Calculated properties

With GGA-PBEsol, we obtain for Ga2NAs [#115] a V/N of 16.4 A^3/atom.
Calculations on B2 MgAg [Pm-3m] with WC yield a density of states N(E) averaged over approximately EF ± 0.2 eV of 0.280 states/eV per atom, an average vF of 12.71 10⁵ m/s, a free-carrier plasma energy averaged over all directions of 8.509 eV and a direction-averaged ρλ of 9.120 10⁻¹⁶ Ω m².
Calculations on CsCl-type RuSi [Pm-3m] (-0.75% uniaxial strain along [110]) with GGA-PBEsol yield a free-carrier plasma energy averaged over all directions of 5.601 eV, a direction-averaged ρλ of 17.60 10⁻¹⁶ Ω m², an elastic strain energy of 0.423 meV/atom and an applied uniaxial stress (σ > 0 for tension) of -1.585 GPa.
With GGA-PBEsol, we obtain for MoWCSi [#156] an elastic constant C13 of 196.2 GPa, an elastic constant C33 of 566.2 GPa, an elastic constant C44 of 224.5 GPa, a free-carrier plasma energy averaged over all directions of 3.985 eV, a bare in-plane plasma frequency ωp,ab of 3.541 eV and an ωp ∥ c of 4.749 eV.
Calculations on CaC2-I [I4/mmm] (at 15 GPa) with GGA-PBEsol yield a V/N of 12.9 A^3/atom. When CaC2 (P-1) at ambient pressure is measured, the volume is 16.32 Å³/atom (diffraction).
With GGA-PBE, we obtain for ilmenite-type ZnTiO3 [R-3] a ΔHf of -2.36 eV/atom. In the lab, it shows a formation enthalpy of -309.1 kcal/mol (298 K).
Calculations on BiK2Cs [#225] (lattice parameters set to CsK2Sb values) with PBE0@PBE yield a theoretical E_gap of 1.71 eV.
Calculations on RuTaN [#129] with PET-OMAD-S (machine-learned potential) yield a V/N of 11.8 A^3/atom.
With GGA-PBEsol, we obtain for TiNbH4 [P4/mmm] a density of states N(E) averaged over approximately EF ± 0.4 eV of 0.382 states/eV per atom, a Hill-averaged shear modulus GH of 56.90 GPa, an aggregate Young's modulus Y (VRH) of 153.6 GPa, a maximum phonon frequency at Γ (simulation cell) of 1398 cm^-1, an enthalpy of mixing ΔH_mix from the Fm-3m end members TiH2 and NbH2 of -1.096 meV/atom and a Poisson's ratio from the Hill-averaged bulk and shear moduli of 0.350.
With PET-OMAD-S (machine-learned potential), we obtain for rhombohedral LaOF [R-3m] a Hill-averaged shear modulus GH of 81.04 GPa, an aggregate Young's modulus Y (VRH) of 195.4 GPa, an elastic constant C11 of 274.3 GPa, an elastic constant C12 of 8.54 GPa, an elastic constant C13 of 72.15 GPa and an elastic constant C33 of 153.3 GPa.
With GGA-PBEsol, we obtain for diamond cubic Si [Fd-3m] (at 1.5 GPa) a static k value of 13.3. Experiment gives Si (Fd-3m) at ambient pressure a static permittivity of 11.8 (DC).
Calculations on GaAlP2 [P3m1] with LDA yield a ΔHf of -0.52 eV/atom.
With rSCAN, we obtain for rhombohedral AgSbTe2 a theoretical E_gap of 0.00 eV. When AgSbTe2 (rocksalt, Fm-3m) is measured, the band gap is 0.01 eV.
With GGA-PBEsol, we obtain for MoNb [#221] a bulk modulus of 234 GPa.
Calculations on AlB2-type ScB2 [P6/mmm] with GGA-PBEsol yield an e-ph resistivity at room temperature (I ∥ ab) of 7.457 uOhm cm, a phonon-limited resistivity along the c axis at room temperature of 8.667 uOhm cm, a total EPC strength λ of 0.303 and an electron MFP at room temperature of 13.82 nm. In experiments on ScB2 (P6/mmm), the resistivity is 15 μΩ cm (295 K) and the resistivity is 55 μΩ cm.
With GGA-PBEsol, we obtain for Zr3TiN4 [Pm-3m] a D_calc of 6.952 g/cm^3, an average nearest-neighbor distance of 2.242 Å, a unit-cell parameter a of 4.485 Å and a mean bond length between the Zr site and its 6 nearest neighbours of 2.242 Å.